orthorhombic Sn3Si (space group Imm2) (P = 1.5 GPa) was studied in LDA, where its average volume per atom equals 29 A^3/atom.

C14 YOs2 (space group P63/mmc) (biaxially strained by +1.2% in the (0001) plane) was studied in PBEsol, where its electronic DOS in a window of about ±0.4 eV centered on the Fermi energy equals 0.971 states/eV per atom and its avg. in-plane stress (+ = tension) equals 2.941 GPa.

Within PBEsol, trigonal NaLiZnO2 (space group P3m1) (uniaxial [0001] strain of -3.6%) is found to have an average electron effective mass of 0.27 m₀.

Within PBEsol, tetragonal Mg2SnSiAs4 (space group I-4) (biaxially strained by +2% in the (100) plane) is found to have an average electron effective mass of 0.08 m₀.

Within PBEsol, RuIr3Ni4Ge4 (space group P3m1) is found to have an E_f of -0.2 eV/atom.

cubic TiPdPb (space group F-43m) was studied in EAM (force field), where its bulk elastic modulus equals 92 GPa.

Within SevenNet-0 (machine-learned potential), trigonal InScN2 (space group P-3m1) (P-3m1 chemical order, 25% hetero-pairs) is found to have a relative energy vs. the P-3m1 ordering with 50% heteroatomic pairs of -13.85 meV/atom.

trigonal NaTiS2 (space group P-3m1) (P = 5 GPa) was studied in PBEsol, where its average volume per atom equals 16 A^3/atom. When NaTiS2 (R-3m) at ambient pressure is measured, the volume is 17.87 Å³/atom (diffraction).

rhombohedral Ge6Si3C (space group R3m) (biaxially strained by +2.4% in the (0001) plane) was studied in PBEsol, where its average volume per atom equals 20 A^3/atom.

Within PET-OMAD-S (machine-learned potential), rhombohedral Ta5Si2C7 (space group R3m) (remark: doubtful: it includes the strain energy of another functional's geometry) is found to have an E_f of 0.6 eV/atom.

Within PBEsol, TlPtPO6 (space group P312) is found to have a calculated lowest direct bandgap of 0.695 eV.

Within OFR2, HgZnSi2O6 (space group P3m1) is found to have an average volume per atom of 11 A^3/atom.

cubic FeF3 (space group Pm-3m) (AFM ↑↓↑↓) was studied in r2SCAN, where its magnetic moment per atom equals 0.0 μB per atom.

CrNi2Al3 (space group P4/mmm) (+2% biaxial strain in the (001) plane) was studied in PBEsol (remark: not the ground state), where its calculated band gap equals 0.0 eV.

Within r2SCAN, tetragonal Mg2GdPd (space group I4/mmm) is found to have an E_f of -0.3 eV/atom.

Within EV93, triclinic C6H10N4O (space group P-1) is found to have a calculated lowest direct bandgap of 4.052 eV.

monoclinic C7H8Se (space group P21) was studied in r2SCAN+D3(BJ), where its average electron effective mass equals 1.59 m₀.

rhombohedral MgCN2 (space group R-3m) was studied in M06-SX, where its calculated lowest direct bandgap equals 6.123 eV.

CoAgNi4Al8 (space group P2/m) was studied in r2SCAN, where its calculated band gap equals 0.0 eV.

Within HSE06, Ga2S2Te (space group I41md) (-0.5% uniaxial strain along [100]) is found to have a calculated lowest direct bandgap of 3.173 eV.

Within HSE06, tetragonal Sr3Fe2O4Br2 (space group I4/mmm) is found to have a maximum local spin moment of 3.734 μ_B.

Within vdW-DF2, WNb2S4Se2 (space group P3m1) is found to have an electronic DOS in a window of about ±0.2 eV centered on the Fermi energy of 0.675 states/eV per atom.

orthorhombic CO2 (space group Cmce) (P = 0.5 GPa) was studied in rVV10, where its calculated lowest direct bandgap equals 6.868 eV.

monoclinic Ca2SnN2 (space group C2/m) was studied in LDA, where its electronic DOS in a window of about ±0.2 eV centered on the Fermi energy equals 0.153 states/eV per atom.